First-principles data

crystal; space group; system; theory; remark; result; lab value
orthorhombic CN3Nb2V2; #44; neutral Nb on the vanadium site, 32-atom cell; DFT (PBEsol); doubtful; density of states within about 0.4 eV of the Fermi level 0.415 states/eV per atom; -
orthorhombic HgPbPt10Si2; #47; -; DFT (PBEsol); doubtful; density of states within about 0.4 eV of the Fermi level 0.431 states/eV per atom; -
trigonal CuTiW; #156; neutral Cu on the W site, 27-atom cell; DFT (PBEsol); -; density of states within about 0.4 eV of the Fermi level 1.109 states/eV per atom; -
L10 PdPt; P4/mmm; -; DFT (PBE); -; "density of states within about 0.4 eV of the Fermi level 1.584 states/eV per atom; energy of mixing from Pd and Pt in the Fm-3m structure -24.37 meV/atom"; -
Cu; Fm-3m; neutral C interstitial, 27-atom cell; DFT (PBEsol); -; density of states within about 0.4 eV of the Fermi level 0.318 states/eV per atom; -
Ge2Sn3Si3; R3m; -; WC; -; density of states within about 0.4 eV of the Fermi level 0.082 states/eV per atom; -
Pd2GeSi; P4mm; Ga substituting for Ge, 1 in 8; DFT (PBE); -; density of states within about 0.4 eV of the Fermi level 0.214 states/eV per atom; -
Al3In; R-3m; Sn substituting for In, under -1.5% of biaxial strain in the (111) plane, 25% Sn; DFT (r2SCAN); -; density of states within about 0.4 eV of the Fermi level 0.386 states/eV per atom; -
D022 niobium trialuminide; -; Zr incorporated on the Nb sublattice, 1 in 9; DFT (PBE); -; density of states within about 0.4 eV of the Fermi level 0.186 states/eV per atom; -
orthorhombic CN3Ti8; #65; S incorporated on the N sublattice (site 2 of 2), 1 in 6; DFT-LDA; -; density of states within about 0.4 eV of the Fermi level 0.551 states/eV per atom; -
Au2Ag; P-3m1; neutral O interstitial, 27-atom cell; DFT (PBEsol); -; density of states within about 0.4 eV of the Fermi level 0.312 states/eV per atom; -
TiTaNb2C4; P4mm; -; DFT-LDA; -; density of states within about 0.4 eV of the Fermi level 0.340 states/eV per atom; -
trigonal CN2Nb2W; #156; Cl incorporated on the C sublattice, 1 in 4; DFT-LDA; -; density of states within about 0.4 eV of the Fermi level 0.230 states/eV per atom; -
cubic CoScTe; #215; neutral Te on the Sc site (10-fold site), 24-atom cell; DFT (PBEsol); doubtful: the average over energy may be far from the value at the Fermi level itself, and can even change the other way; density of states within about 0.4 eV of the Fermi level 0.373 states/eV per atom; -
trigonal C4Hf3N2Zr3; #150; -; revTPSS; -; density of states within about 0.4 eV of the Fermi level 0.299 states/eV per atom; -
HfTi4N5; R-3m; -; DFT (r2SCAN); -; density of states within about 0.4 eV of the Fermi level 0.398 states/eV per atom; -
pyrite-type platinum dibismuthide; -; -; DFT-LDA; -; density of states within about 0.4 eV of the Fermi level 0.415 states/eV per atom; -
cubic BaMg2Tl; #225; Zn incorporated on the Tl sublattice, 1 in 8; DFT (PBE); -; density of states within about 0.4 eV of the Fermi level 0.412 states/eV per atom; -
tetragonal ScSe (scandium monoselenide); #139; under -1.6% of biaxial strain in the (001) plane; DFT (r2SCAN); -; density of states within about 0.4 eV of the Fermi level 0.585 states/eV per atom; -
C16 FeZr2; -; Co incorporated on the Fe sublattice, 1 in 8; DFT (r2SCAN); -; density of states within about 0.4 eV of the Fermi level 0.955 states/eV per atom; -
VWCrN3; P3m1; -; DFT (r2SCAN); -; density of states within about 0.4 eV of the Fermi level 0.647 states/eV per atom; -
PtTe2; C2/m; -; PBE+D3(BJ); -; "density of states within about 0.4 eV of the Fermi level 0.384 states/eV per atom; Drude plasma energy (mean over directions) 4.947 eV; resistivity times mean free path, ρλ (mean over directions) 15.70 10⁻¹⁶ Ω m²"; PtTe2 (P-3m1): plasma energy 3.43 eV (in the basal plane, 10 K, Drude-Lorentz fit to infrared conductivity)
tetragonal N2TiZr; #123; neutral O in an interstitial position, 32-atom cell; DFT-LDA; -; density of states within about 0.4 eV of the Fermi level 0.405 states/eV per atom; -
orthorhombic O8SnW3; #71; -; DFT (r2SCAN); -; "density of states within about 0.4 eV of the Fermi level 0.419 states/eV per atom; highest zone-centre vibration of the computed cell 824.8 cm⁻¹"; -